Simulation summary

## CuAu-ordered InGaP$_{2}$ in P$\bar{4}$m2, biaxial ε$_{∥}$ = +1%, (001) plane
rSCAN results
mean electron mass: 0.10 electron masses
experiment: InGaP2 (alloy, F-43m): electron mass = 0.092 m_e (film, optically detected cyclotron resonance)

## C1 Ca1 N2 in R$\bar{3}$m, ε$_{biax}$ = +1.6% in the (0001) plane, all other strains zero
PBE results
hole mass (harmonic mean over directions): 0.895 m_e
energy relative to the unstrained cell: 3.020 meV/atom
mean in-plane stress, positive in tension: 1.971 GPa